Computed values

MgSn2O3 (space group Pmmn), sheet, 1 layer
functional: PBEsol+D3(BJ)
calculated minimum vertical band gap: 2.758 eV

Sb2SeTe2 (space group C2/m), sheet, 1 layer
functional: SCAN+rVV10
calculated minimum vertical band gap: 0.826 eV
measured: bulk Sb2SeTe2 (alloy, R-3m): band gap = 0.24 eV (300 K, infrared transmission)

eta-uranium trioxide, (1 0 0)-oriented surface, 7.8 Å film
functional: HSE06 hybrid DFT
calculated minimum vertical band gap: 3.703 eV
measured: bulk UO3 (P21): band gap = 2.17 eV (experimental value quoted from Idriss)

Lu2O2Se (space group P-3m1), (11-20) surface, 5.6 Å film
functional: HSE12
calculated minimum vertical band gap: 2.840 eV

InAl3As4 (space group P3m1), (11-20) surface, 6.1 Å film
functional: GGA-PBEsol
calculated minimum vertical band gap: 0.933 eV

Fr2NaAlCl6 (space group Fm-3m), (110) surface, 10.9 Å film
functional: sX-LDA
calculated minimum vertical band gap: 4.464 eV

CaAl2Si2-type BaMg2As2, (11-20)-oriented surface, 8.9 Å film
functional: GGA-PBEsol
calculated minimum vertical band gap: 1.246 eV

BiInSe3 (space group Pnma)
functional: HSE06 hybrid DFT
calculated minimum vertical band gap: 2.111 eV

Sc6TeO12 (space group R-3)
functional: HSE06 hybrid DFT
calculated minimum vertical band gap: 5.571 eV

Cs2CuAuCl6 (space group I4/mmm)
functional: PBEsol+U
remark: doubtful: the result may owe much to the strain of another method's geometry
calculated minimum vertical band gap: 1.130 eV

PdZnF6 (space group R-3), (11-20) surface, 10.0 Å film
functional: HISS
calculated minimum vertical band gap: 3.928 eV

Tl4InBr5 (space group I4/m), (1 0 0)-oriented surface, 20.7 Å film
functional: HSE06 hybrid DFT
calculated minimum vertical band gap: 2.829 eV

ScSbSe3 (space group P2_1/m), sheet, 1 layer
functional: vdW-DF-C09
calculated minimum vertical band gap: 1.115 eV

Lu2Zr2O7 (space group C2/m)
functional: GGA-PBEsol
calculated minimum vertical band gap: 4.276 eV

ordered MoS0.5Se1.5 (space group Pmc2_1), sheet, 1 layer
functional: optB86b-vdW
calculated minimum vertical band gap: 1.605 eV

α-lithium oxide, (1 1 0)-oriented surface, 11.3 Å film
functional: GW (G₀W₀@PBE)
remark: doubtful
calculated minimum vertical band gap: 5.837 eV

ordered In0.5Ga0.5P (space group Pmc2_1), (0 1 0)-oriented surface, 13.9 Å film
functional: HSE06 hybrid DFT
calculated minimum vertical band gap: 1.942 eV
measured: bulk In0.5Ga0.5P (alloy, F-43m): band gap = 1.92 eV (298 K, totally disordered alloy, near 1:1 Ga:In)

ordered Hg0.5Zn0.5S (space group Pna2_1), (0 1 0)-oriented surface, 7.9 Å film
functional: HISS
calculated minimum vertical band gap: 3.035 eV

MoReS4 (space group Pm), sheet, 1 layer
functional: r2SCAN+D3(BJ)
calculated minimum vertical band gap: 0.726 eV

CaLa2HfO6 (space group P2_1/c), (0 1 0)-oriented surface, 6.0 Å film
functional: r2SCAN meta-GGA
calculated minimum vertical band gap: 3.706 eV

Sn2SSe3 (space group Pmn21)
functional: DFT-LDA
calculated minimum vertical band gap: 0.681 eV

AgSnSb (space group F-43m), (1 1 0)-oriented surface, 7.1 Å film
functional: TASK
calculated minimum vertical band gap: 0.652 eV

PbCdBr2I2 (space group C2/m), sheet, 2 layers
functional: r2SCAN+D3(BJ)
calculated minimum vertical band gap: 3.258 eV

In3NP2 (space group Cmc2_1), (1 1 0)-oriented surface, 7.7 Å film
functional: HSE06 hybrid DFT
calculated minimum vertical band gap: 1.835 eV